{"compound": "gamma′-Ni3Al", "space_group": "Pm-3m", "system": "+2% uniaxial strain along [001]", "method": "EAM (force field)", "remark": "without LO-TO splitting", "highest Γ-point phonon frequency [cm⁻¹]": 375}
{"compound": "PdMn8", "space_group": "I4/mmm", "method": "HSE06 hybrid DFT", "electronic DOS in a window of about ±0.2 eV centered on the Fermi energy [states/eV per atom]": 0.752}
{"compound": "AgHg2InSe4", "space_group": "I-42m", "system": "-1% biaxial strain in the (001) plane", "method": "GGA-PBEsol", "cell volume per atom [Å3/atom]": 27.9}
{"compound": "rutile SnO2", "space_group": "P42/mnm", "system": "-1% uniaxial strain along [001]", "method": "HSE06 hybrid DFT", "cell volume per atom [Å3/atom]": 12.0, "experimental value": "unstrained SnO2 (P42/mnm): volume 11.91 Å³/atom (diffraction)"}
{"compound": "RbBC", "space_group": "P6_3/mmc", "method": "WC", "electronic DOS in a window of about ±0.2 eV centered on the Fermi energy [states/eV per atom]": 0.073}
{"compound": "Rb2Na2ThO4", "space_group": "C2/m", "method": "SevenNet-l3i5 (machine-learned potential)", "lowest zone-centre optic mode frequency (negative when imaginary) [cm⁻¹]": 60.71}
{"compound": "YTiNb2Ge2", "space_group": "P4mm", "method": "SCAN", "electronic DOS in a window of about ±0.2 eV centered on the Fermi energy [states/eV per atom]": 0.782}
{"compound": "ordered BaS0.25Se0.75", "space_group": "Cmmm", "system": "+2.4% isotropic strain within the (100) plane", "method": "B1WC", "computed minimum direct band gap [eV]": 2.897}